Simulation summary

When the (010) surface of BiSeI in Pnma (6.3 Å film) is calculated with RPBE, the computed smallest direct gap is 1.287 eV. In experiments on BiSeI (Pnma), the smallest direct gap is 1.39 eV (film, room-temperature photoluminescence peak). We ran PBE on zinc-blende ZnSe(110) in F-43m, No. 216 (10.1 Å thick) and found that its computed smallest direct gap is 1.722 eV. When bulk ZnSe (F-43m) is measured, the band gap is 2.71 eV (298 K). We ran LDA on the (11-20) surface of SnGeSSe in R3m (6.0 Å film) and found that its computed smallest direct gap is 0.591 eV. We ran PBEsol on scheelite-type rubidium pertechnetate(001) in I4₁/a, No. 88 (13.1 Å thick) and found that its computed smallest direct gap is 3.563 eV. We ran vdW-DF2 on cuprous sulfate in Fddd, No. 70 and found that its computed smallest direct gap is 1.148 eV. We ran PBE on ordered GaP₀.₄As₀.₄Sb₀.₂(11-20) in R3m, No. 160 (6.1 Å thick) and found that its computed smallest direct gap is 0.418 eV. When a (11-20)-oriented surface of GaAlO₃ (gallium aluminum oxide) in R3c, No. 161 (4.9 Å thick) is calculated with HSE06@PBE, the computed smallest direct gap is 3.525 eV. Experimentally, GaAlO3 (alloy, R-3c) has a band gap of 6.45 eV (film, XPS energy-loss onset). When indium monotelluride in R3m, No. 160 is calculated with PBE0@PBE, the computed smallest direct gap is 1.166 eV. In the lab, InTe (tetragonal TlSe-type, I4/mcm) shows a band gap of 0.4 eV (77 K, scanning tunnelling spectroscopy). When ScCu₂InO₄ (scandium copper indium oxide) in C2/m, No. 12 is calculated with HSEsol, the computed smallest direct gap is 2.675 eV. When Ge₃C(11-20) in P3m1, No. 156 (7.2 Å thick) is calculated with r2SCAN, the computed smallest direct gap is 0.515 eV. When a freestanding sheet of InAlS₃ (indium aluminum sulfide) in Cm, No. 8 (1-layer slab) is calculated with PBEsol+D3(BJ), the computed smallest direct gap is 1.979 eV. We ran r2SCAN on trigonal Te in P3221 and found that its computed smallest direct gap is 0.354 eV. Measurements on it find a band gap of 0.33 eV (298 K).